Simulation summary

Calculations on Ta3W13 (Amm2) (at 5 GPa) with PET-OMAD-S (machine-learned potential) yield a mean atomic volume of 15.7 Å³ per atom.
Calculations on trigonal GaIn5N3As3 (P3m1) (P = 20 GPa) with DFT (PBEsol) yield a mean atomic volume of 14.6 Å³ per atom.
With PET-MAD-S 1.6 (machine-learned potential), we obtain for high cristobalite (SiO2) a mean atomic volume of 16.9 Å³ per atom. When SiO2 (Fd-3m) is measured, the volume is 15.04 Å³/atom (diffraction).
Calculations on MgTi3Fe4 (R-3m) with EAM (force field) yield a mean atomic volume of 14.8 Å³ per atom.
With PET-OMat-S (machine-learned potential), we obtain for chalcopyrite InCuTe2 a mean atomic volume of 31.2 Å³ per atom. In the lab, it shows a volume of 29.33 Å³/atom (diffraction).
With PET-MAD-S 1.6+D3(BJ) (machine-learned potential), we obtain for Cd4MgS5 (I-4m2) a mean atomic volume of 24.4 Å³ per atom.
With rigid-ion Morse (force field), we obtain for TiO2(B) (C2/m) (-1% uniaxial strain along [100]) (remark: doubtful: it relaxed to a cell whose proportions differ from the given one's by over 8%) a mean atomic volume of 12.2 Å³ per atom. Measurements on unstrained TiO2 (P42/mnm) find a volume of 10.41 Å³/atom (diffraction).
With DFT (PBEsol), we obtain for monoclinic BaSb3 (P2_1/c) (P = 2 GPa) a mean atomic volume of 32.2 Å³ per atom.
Calculations on monoclinic Rh3PdCa2Ge2P2 (C2) with PET-OMat-S (machine-learned potential) yield a mean atomic volume of 17.3 Å³ per atom.
Calculations on trigonal IrLiSe2 (P-3m1) (P = 4 GPa) with DFT (PBEsol) yield a mean atomic volume of 16.7 Å³ per atom.
Calculations on triclinic Pt10SeS7 (P1) with DFT (PBEsol) yield a mean atomic volume of 16.7 Å³ per atom.
With DFT (PBEsol), we obtain for rhombohedral CrNb3C3 (R3m) a mean atomic volume of 11.3 Å³ per atom.
Calculations on NaFeAs2O6 (R3) with DFT (r2SCAN) (remark: not the ground state) yield a mean atomic volume of 12.3 Å³ per atom.
With SevenNet-0 (machine-learned potential), we obtain for In2Al3Ga3P6Sb2 (Cm) a mean atomic volume of 24.2 Å³ per atom.
With DFT (r2SCAN), we obtain for monoclinic ScYO4 (Cm) a mean atomic volume of 11.8 Å³ per atom.
Calculations on cubic Bi3Sc4Se (Pm-3m) (Immm ordering, 50% unlike pairs) with DFT (PBEsol) yield a mean atomic volume of 24.8 Å³ per atom.
With rVV10, we obtain for trigonal Bi4SeS (P-3m1) a mean atomic volume of 31.4 Å³ per atom.
With r²SCAN+D3(BJ)-ATM, we obtain for monoclinic Cu2SiS3 (+3% equibiaxial strain in (001)) a mean atomic volume of 17.9 Å³ per atom.
Calculations on orthorhombic ZrSe3 (Cmcm) (P = 1 GPa) with GFN1-xTB (tight binding) yield a mean atomic volume of 21.6 Å³ per atom. Experiment gives ZrSe3 (P21/m) at ambient pressure a volume of 23.89 Å³/atom (diffraction).
Calculations on tetragonal Cr2W4NbZrN4 (I4mm) with DFT (r2SCAN) yield a mean atomic volume of 11.8 Å³ per atom.
Calculations on trigonal Bi2K2RbNa3 (P3m1) with DFT (r2SCAN) yield a mean atomic volume of 39.6 Å³ per atom.
Calculations on monoclinic In3ScCa2O8 (Cm) with hybrid DFT (HSE06) yield a mean atomic volume of 12.4 Å³ per atom.
With MACE-MPA-0 (machine-learned potential), we obtain for monoclinic AlCaCl5 (C2/c) a mean atomic volume of 26.3 Å³ per atom.
With PET-MAD-S 1.6 (machine-learned potential), we obtain for NiAs-type NbS (under uniaxial strain of +1.5% in the [1-100] direction) a mean atomic volume of 15.8 Å³ per atom. In the lab, unstrained NbS (P63/mmc) shows a volume of 15.42 Å³/atom (diffraction).
With HSE06+D3, we obtain for monoclinic C2H6Mg (P2_1/c) a mean atomic volume of 8.3 Å³ per atom.
With DFT (r2SCAN), we obtain for triclinic MnCuO2 (P-1) (under uniaxial strain of +1% in the [100] direction) a mean atomic volume of 11.5 Å³ per atom. In the lab, unstrained MnCuO2 (C2/m) shows a volume of 11.38 Å³/atom (diffraction).
With DFT (PBEsol), we obtain for CaRhCoP2 (I-4m2) a mean atomic volume of 14.5 Å³ per atom.
Calculations on triclinic SrBaH2Br4 (P1) (P1 ordering, 58% unlike pairs) with DFT (r2SCAN) yield a mean atomic volume of 28.6 Å³ per atom.
Calculations on tetragonal InAu2Pu2 (P4/mbm) with PET-OMat-S (machine-learned potential) (remark: not the ground state) yield a mean atomic volume of 24.9 Å³ per atom.
With PET-MAD-S 1.6 (machine-learned potential), we obtain for cubic SnGaPt6 (Fm-3m) (P = 12 GPa) a mean atomic volume of 14.8 Å³ per atom.
With rev-vdW-DF2, we obtain for As2SSe2 (R-3m) (+2.4% uniaxial strain along [11-20]) a mean atomic volume of 22.4 Å³ per atom.
Calculations on tetragonal Ga2AsBi (I-42d) with AM05 yield a mean atomic volume of 27.5 Å³ per atom.